DFT results

WMoN in I-4m2, (100)-oriented surface, film thickness 8.5 Å
functional: GGA-PBEsol
work function Φ: 4.1 eV

ZrSi2-type hafnium disilicide, (001)-oriented surface, film thickness 9.1 Å
functional: BLYP
work function Φ: 4.0 eV
lab value: HfSi2 (Cmcm): work function = 4.51 eV (298 K)

Ni2InSb in Pmn21, (100)-oriented surface, film thickness 5.7 Å
functional: GGA-PBE
work function Φ: 4.5 eV

IrMn in P4/mmm, (110)-oriented surface, film thickness 3.7 Å
functional: GGA-PBE
work function Φ: 4.7 eV

tungsten mononitride in P63mc, (10-10)-oriented surface, film thickness 7.5 Å
functional: PW91
work function Φ: 4.4 eV
lab value: WN (phase not stated): work function = 5 eV (capacitor top electrode material)

HfTiGeSi3 in C2, (100) surface, 6.5 Å film
functional: DFT-LDA
work function Φ: 4.2 eV

Cs2ZrPAs in Immm, (100)-oriented surface, film thickness 7.8 Å
functional: GGA-PBE
work function Φ: 2.9 eV

CoPtGeSi in P21, (001)-oriented surface, film thickness 5.5 Å
functional: GGA-PBE
work function Φ: 5.2 eV

ZrSiC2 in P3m1, (11-20)-oriented surface, film thickness 4.9 Å
functional: GGA-PBEsol
work function Φ: 3.5 eV

SnSi in Pmma, (100) surface, 8.6 Å film, hydrogen-capped
functional: GGA-PBE
work function Φ: 4.1 eV

NiTi in P21/m, (010)-oriented surface, film thickness 6.0 Å
functional: GGA-PBEsol
work function Φ: 4.3 eV

PtPdSn8 in C222, (100)-oriented surface, film thickness 6.5 Å
functional: GGA-PBE
work function Φ: 4.1 eV

TiNiSi2 in Pmmn, (001)-oriented surface, film thickness 9.7 Å
functional: GGA-PBEsol
work function Φ: 3.6 eV

trigonal tellurium, (0001)-oriented surface, film thickness 21.8 Å
functional: GGA-PBEsol
work function Φ: 4.6 eV
lab value: Te (P3121): work function = 4.95 eV

PdNiGe in P4/nmm, (001)-oriented surface, film thickness 18.9 Å
functional: WC
work function Φ: 4.3 eV

ordered Hf0.5Ti0.5N in Pmmn, (010)-oriented surface, film thickness 4.4 Å
functional: GGA-PBE
work function Φ: 2.1 eV